First-principles data

Compound & Symmetry & Case & Method & Calculated band gap E_g [eV] & measured \\
\hline
GaInN2 & Pmn21, no. 31 & ordering with Pm symmetry, 50% of pairs unlike & DFT-LDA & 0.6 & In0.5Ga0.5N (alloy, wurtzite, P63mc): band gap 1.75 eV (film, 295 K, optical absorption) \\